Computed values

| formula | space group | case | theory | remark | result | lab value |
|---|---|---|---|---|---|---|
| Mn2CrO4 | C2/c | - | DFT (r2SCAN) | - | lattice parameter along the a axis 8.262 angstrom; cell length b 8.328 angstrom; unit-cell parameter c 6.004 angstrom; density 4.939 g/cm3; average nearest-neighbor distance ⟨dNN⟩ 1.949 angstrom; β (conventional cell) 132.7 deg | - |
| WMo2NbTe8 | No. 6 | - | PBE+D3(BJ) | - | mean atomic volume 24.2 Å³/atom | - |
| nickel chloride (NiCl2) | - | nanosheet, biaxial in-plane strain ε = -1.2% | DFT (PBEsol) | without LO-TO splitting | highest Γ-point phonon frequency 272 cm⁻¹ | - |
| NaLi2F3 | No. 10 | under biaxial strain of -0.5% in the (010) plane | PET-MAD-S 1.6 (machine-learned potential) | - | E_strain 0.210 meV atom⁻¹; mean biaxial stress (tension positive) -0.678 GPa | - |
| Zn4SnS6 | No. 9 | - | MACE-MPA-0 (machine-learned potential) | without LO-TO splitting | highest Γ-point phonon frequency 411 cm⁻¹ | - |
| hexagonal gallium phosphide | - | under biaxial strain of -0.75% in the (0001) plane | GW (G0W0 from PBEsol) | - | calculated Eg^dir 2.136 eV | GaP (P63mc): band gap = 2.19 eV (nanostructure, film, 10 K, photoluminescence excitation) |
| high quartz (silica) | - | - | DFT-LDA | - | electron effective mass m* 0.72 mₑ | SiO2 (amorphous): electron mass = 0.5 m_e (film, tunnelling effective mass, thermally grown thin oxide, Fowler-Nordheim tunnelling) |
| WSSe | No. 156 | - | rev-vdW-DF2 | - | E_f -0.75 eV atom⁻¹ | - |